With r2SCAN+D3(BJ), we obtain for SnPt<sub>2</sub>Se<sub>6</sub> in P-3m1 (biaxially strained by +1.5% in the (0001) plane) a lattice parameter a of 3.813 Å, a unit cell dimension c of 16.36 Å, a mass density of 7.923 g cm⁻³, a mean NN distance of 2.591 Å, a shortest bond length from Se to its first coordination sphere of 2.529 Å and a maximum first-shell Se–neighbour separation r<sub>max</sub> of 2.710 Å.
With DFT-PBEsol, we obtain for VAu<sub>5</sub> in Amm2 a lattice parameter a of 4.751 Å, a unit-cell parameter b of 8.497 Å, a unit cell dimension c of 4.900 Å, a mass density of 17.39 g cm⁻³, a mean NN distance of 2.792 Å and a V–neighbour distance averaged over the 12 closest atoms of 2.845 Å.
With DFT-r2SCAN, we obtain for TiVSi2 in P2/m a lattice parameter a of 2.732 Å, a unit-cell parameter b of 3.689 Å, a unit cell dimension c of 5.534 Å, a mass density of 4.711 g cm⁻³, a mean NN distance of 2.517 Å and a cell angle beta (conventional cell) of 101.7 °.
Experiment gives unstrained InS (Pnnm) a density of 5.18 g/cm³. With r2SCAN+D3(BJ), we obtain for indium(II) sulfide in R3m (biaxially strained by -3.6% in the (0001) plane) a lattice parameter a of 3.731 Å, a unit cell dimension c of 25.02 Å, a mass density of 4.852 g cm⁻³, a mean NN distance of 2.489 Å, a shortest bond length from S to its first coordination sphere of 2.489 Å and a maximum first-shell S–neighbour separation r<sub>max</sub> of 2.489 Å.
Calculations on TiMo<sub>3</sub>S<sub>2</sub>Se<sub>6</sub> in P3m1 with r2SCAN+D3(BJ) yield a lattice parameter a of 3.305 Å, a unit cell dimension c of 25.52 Å, a mass density of 6.010 g cm⁻³, a mean NN distance of 2.491 Å, a shortest bond length from Ti to its first coordination sphere of 2.515 Å and a maximum first-shell Ti–neighbour separation r<sub>max</sub> of 2.521 Å.
With DFT-r2SCAN, we obtain for MgZn4O5 in R-3m a lattice parameter a of 3.011 Å, a unit cell dimension c of 36.81 Å, a mass density of 6.307 g cm⁻³ and a mean NN distance of 2.123 Å.
With DFT-r2SCAN, we obtain for TaW in Cmmm a lattice parameter a of 3.227 Å, a unit-cell parameter b of 4.614 Å, a unit cell dimension c of 4.508 Å, a mass density of 18.05 g cm⁻³ and a mean NN distance of 2.772 Å.
In experiments on VFeCoGa (F-43m), a = 5.806 Å (polycrystal, 295 K, powder XRD). Calculations on VFeCoGa in F-43m with DFT-r2SCAN (remark: doubtful) yield a lattice parameter a of 5.706 Å, a mass density of 8.417 g cm⁻³, a mean NN distance of 2.471 Å, a shortest bond length from Ga to its first coordination sphere of 2.471 Å and a maximum first-shell Ga–neighbour separation r<sub>max</sub> of 2.471 Å.
Calculations on Pd4Au in Immm (+1% biaxial strain in the (010) plane) with DFT-r2SCAN yield a lattice parameter a of 2.835 Å, a unit-cell parameter b of 3.851 Å, a unit cell dimension c of 14.17 Å, a mass density of 13.36 g cm⁻³, a mean NN distance of 2.771 Å and a shortest bond length from Pd to its first coordination sphere of 2.759 Å.
With DFT-PBEsol, we obtain for SnGe<sub>5</sub>C<sub>2</sub> in Cmm2 (under 6 GPa pressure) (remark: doubtful) a lattice parameter a of 6.589 Å, a unit-cell parameter b of 7.613 Å, a unit cell dimension c of 5.374 Å, a maximum first-shell Ge–neighbour separation r<sub>max</sub> of 2.558 Å and a relative change in volume ΔV/V<sub>0</sub> of -6.284 %.
Calculations on In<sub>2</sub>GaTeSe<sub>2</sub> in P3m1 (uniaxial strain ε = -1.6% along [11-20]) with r2SCAN+D3(BJ) yield a lattice parameter a of 4.034 Å, a unit cell dimension c of 25.44 Å, a mass density of 5.473 g cm⁻³, a mean NN distance of 2.625 Å, a shortest bond length from In to its first coordination sphere of 2.596 Å and a maximum first-shell In–neighbour separation r<sub>max</sub> of 2.786 Å.
With HSE06+D3, we obtain for HfW2O8 in P-3m1 (-1.6% biaxial strain in the (0001) plane) a lattice parameter a of 5.750 Å, a unit cell dimension c of 6.367 Å, a mass density of 6.140 g cm⁻³, a mean NN distance of 1.787 Å, a shortest bond length from W to its first coordination sphere of 1.723 Å and a maximum first-shell W–neighbour separation r<sub>max</sub> of 1.788 Å.